Compound, Space group, Case, Theory, Volume [Å³/atom], lab value
hexagonal vanadium molybdenum nitride (VMoN2), "P-6m2, #187", -1.5% biaxial strain in the (0001) plane, r²SCAN, 9.1, -
HfTa2C3, I4/mmm, +0.8% uniaxial strain along [100], GGA-PBE, 11.7, -
ZrSnS4, P3m1, -, r2SCAN+D3(BJ), 23.0, -
monoclinic gallium vanadium nitride (Ga3V3N8), "Pm, #6", +3% uniaxial strain along [001], GGA-PBEsol, 12.6, -
calcium-ferrite-type CaCo2O4, -, -1% uniaxial strain along [100], PET-OMat-S (machine-learned potential), 9.6, -
orthorhombic Zr-Nb compound Zr5Nb, "Pmm2, #25", -, PET-OMAD-S (machine-learned potential), 21.4, -
cubic diamond (C), -, +3.6% biaxial strain in the (001) plane, vdW-DF-cx, 6.0, unstrained C (Fd-3m): volume 5.67 Å³/atom (diffraction)
orthorhombic ordered Sc0.75Al0.25N, "Cmmm, #65", +2% uniaxial strain along [001], r²SCAN, 10.8, -
orthorhombic Ag-Au compound AgAu2, "Cmcm, #63", -, PET-OMat-S (machine-learned potential), 17.9, -
tetragonal ordered Mg0.2Hg0.8S, "I-4, #82", +3% uniaxial strain along [110], GGA-PBEsol, 25.0, -
trigonal calcium cadmium arsenide (CaCd2As2), "P-3m1, #164", -1.5% biaxial strain in the (0001) plane, GGA-PBE, 24.3, unstrained CaCd2As2 (P-3m1): volume 23.99 Å³/atom (diffraction)
HfZrTi2Si4, Pmmm, at 5 GPa, r²SCAN, 15.5, -
MoPt2-type CrNi2, -, -, GGA-PBE, 10.8, -
Ag7In5, Imm2, +0.8% uniaxial strain along [100], GGA-PBEsol, 19.1, -
MgGeO2, P3m1, -, PET-OMat-S (machine-learned potential), 15.9, -
Cs2SnI6, Fm-3m, -0.75% uniaxial strain along [111], GGA-PBE, 48.4, "unstrained Cs2SnI6 (Fm-3m): volume 43.67 Å³/atom (293 K, diffraction)"
Ba2BiSbO6, Fm-3m, +1.2% biaxial strain in the (001) plane, PET-OMat-S+D3(BJ) (machine-learned potential), 16.3, unstrained Ba2BiSbO6 (Fm-3m): volume 15.79 Å³/atom (diffraction)
cubic rubidium lead fluoride (RbPbF3), "Pm-3m, #221", at 2 GPa, GGA-PBE, 22.3, -
trigonal ordered CdS0.875Se0.125, "P3m1, #156", +4.5% uniaxial strain along [1-100], PET-OMAD-S (machine-learned potential), 25.4, -
Heusler LuCu2In, Fm-3m, -, PET-OMat-S (machine-learned potential), 17.4, volume 17.24 Å³/atom (diffraction)
cubic silver sulfide (Ag2S), "Pn-3m, #224", -, r²SCAN, 26.0, Ag2S (P21/c): volume 18.95 Å³/atom (diffraction)
rhombohedral yttrium aluminum oxide (YAlO3), "R32, #155", -1% uniaxial strain along [0001], MACE-MPA-0+D3(BJ) (machine-learned potential), 11.5, unstrained YAlO3 (P63/mmc): volume 12.34 Å³/atom (diffraction)
MnTi2O4, Fd-3m, +2% uniaxial strain along [001], PET-OMat-S (machine-learned potential), 11.6, -
HfNi2Si2, I4/mmm, -, PET-MAD-S 1.6 (machine-learned potential), 13.3, -
orthorhombic magnesium cobalt nickel carbide (Mg2Co3Ni3C2), "Pmmm, #47", -, PET-OMat-S (machine-learned potential), 10.9, -
rhombohedral yttrium aluminum oxide (Y3AlO6), "R3, #146", -, MACE-MPA-0 (machine-learned potential), 13.0, -
cubic indium oxide (In2O), "Pn-3m, #224", at 2 GPa, r²SCAN, 20.6, -
2H-GaP, -, -, r2SCAN+D3(BJ)-ATM, 20.0, GaP (F-43m): volume 20.24 Å³/atom (diffraction)
tetragonal AlS2Si2V, "P4mm, #99", -, GGA-PBE, 14.9, -
orthorhombic O8Si3Ti, "Fmm2, #42", -, SevenNet-l3i5 (machine-learned potential), 19.7, -
tetragonal GeHfO8SiZr, "I-4m2, #119", -3% uniaxial strain along [110], GGA-PBE, 11.4, -
rhombohedral CGe4Si5, "R3m, #160", +3% uniaxial strain along [1-100], PET-OMAD-S (machine-learned potential), 19.2, -